Simulation summary

formula  symmetry  case  theory  remark  result  lab value
monoclinic Hf2PtNiSi4  Pm, #6  -  SevenNet-l3i5 (machine-learned potential)  without LO-TO splitting  highest optical phonon frequency at Γ 388 1/cm  -
rhombohedral CrTiCAs  R3m, #160  -  GGA-PBEsol  -  volume 12.0 Å³ per atom  -
CoNi4Si10  Immm  -1.2% biaxial strain in the (001) plane  GFN1-xTB (tight binding)  -  E_strain 1.623 meV atom⁻¹; avg. in-plane stress (+ = tension) -1.429 GPa  -
MgCdZn2S4  P3m1  +3% uniaxial strain along [0001], other dimensions held  PBE0@PBE  -  calculated lowest direct band-gap energy E_dir 3.307 eV  -
fcc Fe  Fm-3m, #225  -  SevenNet-0 (machine-learned potential)  not the ground state  bulk modulus B0 36 GPa  bulk modulus = 127 GPa (fcc, zero-pressure value from linear pressure fit, synchrotron X-ray diffraction)
orthorhombic InGa2P2As  Imm2, #44  -2.4% strain applied along the [100] axis  GGA-PBE  -  volume 23.4 Å³ per atom  -
orthorhombic TiVSi4  Amm2, #38  -  GGA-PBEsol  -  volume 13.3 Å³ per atom  -
orthorhombic Ru7Co  Pmmm, #47  -  r²SCAN  -  N(E) within ~0.2 eV of EF 1.077 states/eV per atom; spin polarization ratio near the Fermi energy -9.92 %; maximum atom-resolved spin moment 1.835 μ_B  -
rhombohedral B5P3As2  R3m, #160  +1.5% strain applied along the [0001] axis  GFN1-xTB (tight binding)  -  E_strain 2.995 meV atom⁻¹; uniaxial stress (tension positive) 5.120 GPa  -
SrSnO3  P4/mbm  -2.25% biaxial strain in the (001) plane  GGA-PBEsol  -  effective mass of electrons 0.26 m0  -
fluorite-type Al2Cu  -  -  rSCAN  -  volume 15.7 Å³ per atom  Al2Cu (I4/mcm): volume = 14.96 Å³/atom (diffraction)
rocksalt CrN  Fm-3m, #225  -  CHGNet 0.3.0 (machine-learned potential)  not the ground state  vL (polycrystal) 6.040 km s⁻¹; transverse wave speed cT in a polycrystalline solid 2.711 km s⁻¹; Debye temperature (elastic) 437.8 K  -
CdFe2TiO6  R3  -  PBE+U  -  maximum atom-resolved spin moment 4.250 μ_B  -
Ge2PBr  -  nanosheet, under an in-plane biaxial strain of -2.4%  LDA  -  CBM depth below vacuum 4.70 eV  -
rhombohedral KAsF6  -  +3% strain applied along the [11-20] axis  GGA-PBE  -  E_strain 0.112 meV atom⁻¹; uniaxial stress (tension positive) 0.407 GPa  -
monoclinic GeSiSb2O  Cc, #9  -  GGA-PBEsol  -  D_calc 5.041 g/cm^3; average nearest-neighbor distance ⟨dNN⟩ 2.082 Å; lattice parameter a 11.30 Å; unit-cell parameter b 6.519 Å; c lattice constant 6.441 Å; β (conventional cell) 90.77 °  -
VRh3  Pm-3m  +1.6% uniaxial strain along [001]  LDA  -  N(E) within ~0.2 eV of EF 0.600 states/eV per atom; average Fermi velocity 4.871 10⁵ m/s; E_strain 3.650 meV atom⁻¹; uniaxial stress (tension positive) 5.691 GPa  -
tetragonal LiMg6InO8  P4/mmm, #123  +1.5% biaxial strain parallel to (110)  GGA-PBE  -  volume 10.3 Å³ per atom  -
hexagonal Li8CoO6  P63cm, #185  +2% strain applied along the [0001] axis  GGA-PBEsol  -  maximum atom-resolved spin moment 2.992 μ_B  -
tetragonal ordered Ge0.25Si0.75  P-4m2, #115  -  r²SCAN  -  volume 20.7 Å³ per atom  -
InNbS3  -  nanosheet, under an in-plane biaxial strain of +0.75%  GGA-PBE  doubtful  N(E) within ~0.2 eV of EF 0.368 states/eV per atom  -
Sc5In2N7  I4/mmm  at 3 GPa  GGA-PBEsol  doubtful: the gap is so narrow that the bands may be crossed or inverted  calculated lowest direct band-gap energy E_dir 0.113 eV  -
tetragonal LaAlO3  I4/mcm, #140  -  GGA-PBE  -  volume 11.1 Å³ per atom  LaAlO3 (Pm-3m): volume = 11.08 Å³/atom (diffraction)
Mg3CdCu2Te6  Pm  -  SevenNet-l3i5 (machine-learned potential)  -  E_form -0.48 eV per atom  -